Computed values

Q: What does TPSS give for Au4Pb2P3Sb in Cm (remark: doubtful: it includes the strain energy of another functional's geometry)?
A: The formation energy per atom is 0.0 eV per atom.

Task: estimate the optB88-vdW result for Ag<sub>3</sub>Sb in #59 (remark: doubtful: it includes the strain energy of another functional's geometry).
Answer: formation energy per atom 0.1 eV per atom
As measured, it has a formation enthalpy of 1.13 kJ/mol (powder, EMF of galvanic cells).

Q: What does rev-vdW-DF2 give for a sheet of GeSb<sub>2</sub>S<sub>2</sub>Te<sub>2</sub> in #160 (layer number N = 1)?
A: The formation energy per atom is -0.1 eV per atom.

Q: What does DFT (PBEsol) give for Cs2Ga2Cl3F3 in R3m?
A: The formation energy per atom is -2.1 eV per atom.

Q: What does LAK give for Ba4Nb2O9 in P63/m (remark: doubtful: it includes the strain energy of another functional's geometry)?
A: The formation energy per atom is -3.2 eV per atom.

Task: estimate the DFT (r2SCAN) result for Ga<sub>2</sub>AlInO<sub>6</sub> in #146.
Answer: formation energy per atom -2.3 eV per atom

Task: estimate the DFT (PBEsol) result for VW in #65.
Answer: formation energy per atom -0.1 eV per atom

Q: What does DFT (PBEsol) give for Al<sub>3</sub>InAs<sub>2</sub>Sb<sub>2</sub> in #42?
A: The formation energy per atom is -0.2 eV per atom.